crystal  symmetry  system  observed  theory  remark  result
Zr<sub>6</sub>C<sub>5</sub>  C2/m  -  -  r2SCAN meta-GGA  -  mass per unit volume 6.388 g/cc; unit-cell parameter a 5.789 Å; lattice parameter c 5.788 Å; lattice parameter β (conventional cell) 109.6 degrees; average nearest-neighbor distance at the 5-coordinate Zr site 2.344 Å
PdAu<sub>3</sub>Ag  P3m1  -  -  r2SCAN meta-GGA  -  heat of formation 0.10 eV per atom
Ruddlesden-Popper Sr3Fe2O6  I4/mmm  +1.2% biaxial strain in the (110) plane  -  DFT (PBE)  -  magnetic moment 0.79 μB/atom
La2GeBr2  -  sheet, +0.8% biaxial strain in its plane  -  HSE06@PBE  -  theoretical electronic band gap 0.84 eV
GaAlB<sub>2</sub>N<sub>4</sub>  Cm  -  -  GW (G0W0@PBEsol)  -  theoretical electronic band gap 5.45 eV
YLuSi2O7  C2/m  -  -  MACE-MPA-0 (machine-learned potential)  -  V/N 13.1 Å³/atom
NbPt<sub>3</sub>  Pm-3m  -  -  DFT-LDA  -  average DOS within approximately ±0.2 eV of the Fermi level 1.310 states/eV per atom; avg. Fermi velocity v<sub>F</sub> 2.615 10⁵ m/s; isotropic shear modulus μ (Hill approximation) 94.42 GPa; aggregate Young's modulus Y (VRH) 256.0 GPa; elastic tensor component C<sub>11</sub> 403.8 GPa; elastic tensor component C<sub>12</sub> 240.9 GPa
Ba<sub>2</sub>FeAs<sub>2</sub>O<sub>8</sub>  C2/m  -  -  PBE+U  -  largest atomic spin magnetic moment 3.750 μB
GeSiO4  C2221  -  -  HSE06@PBE  -  theoretical electronic band gap 6.32 eV
Sr2TiSnO6  Pmm2  at 5 GPa  -  DFT-LDA  doubtful  harmonic average of the effective mass of holes over crystal directions 1.062 m_0
rhombohedral WS<sub>2</sub>  -  -1.6% uniaxial strain along [11-20]  unstrained WS2 (R3m): volume 17.74 Å³/atom (diffraction)  MACE-MPA-0+D3(BJ) (machine-learned potential)  -  V/N 17.5 Å³/atom
Hf4AuCuAl6  C2/m  +1% biaxial strain in the (001) plane, other dimensions held  -  PET-OMat-S (machine-learned potential)  -  E(ε) − E(0) 3.157 meV/atom; average in-plane normal stress (+ tensile, − compressive) 2.891 GPa
GeSSe  -  sheet, +3% biaxial strain in its plane  -  HSE06 hybrid DFT  -  theoretical minimum direct energy gap 1.488 eV
Li<sub>2</sub>TaSbO<sub>6</sub>  P4/m  -  -  RPBE  -  theoretical electronic band gap 1.60 eV
CdI2-type MgBr<sub>2</sub>  -  +1% biaxial strain in the (0001) plane  -  PET-MAD-S 1.6+D3(BJ) (machine-learned potential)  -  E(ε) − E(0) 1.283 meV/atom; average in-plane normal stress (+ tensile, − compressive) 0.762 GPa
CrNbN<sub>2</sub>  P4/mmm  -  -  DFT (PBEsol)  -  average DOS within approximately ±0.2 eV of the Fermi level 0.449 states/eV per atom; avg. Fermi velocity v<sub>F</sub> 6.016 10⁵ m/s; spin polarization near E<sub>F</sub> -0.43 %; largest atomic spin magnetic moment 2.339 μB